DFT results

Within PBEsol, Bi$_{4}$S$_{2}$SeTe$_{3}$ [Imm2, no. 44] is found to have a computed band gap of 0.0 eV.
In experiments on La4Ti3O12 (R-3) at ambient pressure, the band gap is 3.95 eV (powder, diffuse reflectance onset). Within r2SCAN, La4Ti3O12 [R-3] (at 6 GPa) is found to have a computed band gap of 3.4 eV.
Within HSE06+D3(BJ), Al4S2Se3Te [Pm] is found to have a computed band gap of 0.7 eV.
Within HSE06+D3, carbon dioxide-I is found to have a computed band gap of 8.6 eV.
Within LDA, VW2 [I4/mmm] (on the lattice of VMn2) is found to have a computed band gap of 0.0 eV.
Hg$_{5}$Se$_{4}$Te [R3m, no. 160] (+1.5% (0001) biaxial strain) was studied in AM05, where its computed band gap equals 0.0 eV.
HgPb$_{3}$Te$_{4}$ [P$\bar{4}$3m, no. 215] was studied in r2SCAN, where its computed band gap equals 0.0 eV.
ZnY$_{3}$Mg$_{3}$Si$_{2}$ [P$\bar{6}$2m, no. 189] was studied in PBEsol, where its computed band gap equals 0.0 eV.
BaAu2SiS3Se [C2] (C2 order with 50% unlike pairs) was studied in PBE0, where its computed band gap equals 2.4 eV.
AlNi$_{2}$Hf$_{2}$As [I$\bar{4}$2d, no. 122] was studied in HSE06, where its computed band gap equals 0.7 eV.
Within HSE06, NiIr [I4$_{1}$/amd, no. 141] is found to have a computed band gap of 0.0 eV.
Within PBEsol, Ga$_{4}$MoVHf [I$\bar{4}$m2, no. 119] is found to have a computed band gap of 0.0 eV.
C$_{6}$H$_{28}$N$_{6}$S$_{6}$Sn$_{2}$ [P$\bar{1}$, no. 2] was studied in mBEEF, where its computed band gap equals 3.2 eV.
Within r2SCAN, CsAuSe2 [P4/mbm] (at 2 GPa) is found to have a computed band gap of 1.0 eV.
Ni$_{4}$Pt$_{4}$RuFe [P4mm, no. 99] ((110) in-plane biaxial strain of +1.5%, no out-of-plane cell relaxation) was studied in HSE06, where its computed band gap equals 0.0 eV.
AgPt$_{2}$Cr [P4/mmm, no. 123] was studied in HSE06, where its computed band gap equals 0.0 eV.
ScICl [P1, no. 1] ((001) in-plane biaxial strain of +1.5%, no out-of-plane cell relaxation) was studied in LDA, where its computed band gap equals 0.0 eV.
In experiments on CuSbS2 (Pnma), the optical gap is 1.4 eV (taken as an indirect edge, at an unstated temperature, by diffuse reflectance, on a powder). chalcostibite CuSbS2 [Pnma] (-3.6% uniaxial strain along [010]) was studied in HSE06, where its computed band gap equals 1.7 eV.
Ag$_{5}$Co$_{4}$Nb [P4/mmm, no. 123] was studied in PBEsol+DMFT, where its computed band gap equals 0.0 eV.
V4Mo3Ru2 [P-3m1] (at 2 GPa) was studied in M06-SX, where its computed band gap equals 0.0 eV.
Within DSH, C$_{7}$H$_{4}$NiO$_{2}$S$_{7}$ [C2/c, no. 15] is found to have a computed band gap of 1.2 eV.
Hg$_{5}$Pb$_{3}$Te$_{8}$ [P3m1, no. 156] was studied in HSE06, where its computed band gap equals 0.4 eV.
Hg3Zn2S5 [R3m] was studied in HSE06, where its computed band gap equals 1.0 eV.
Within WC, V2CoAl [Immm] is found to have a computed band gap of 0.0 eV.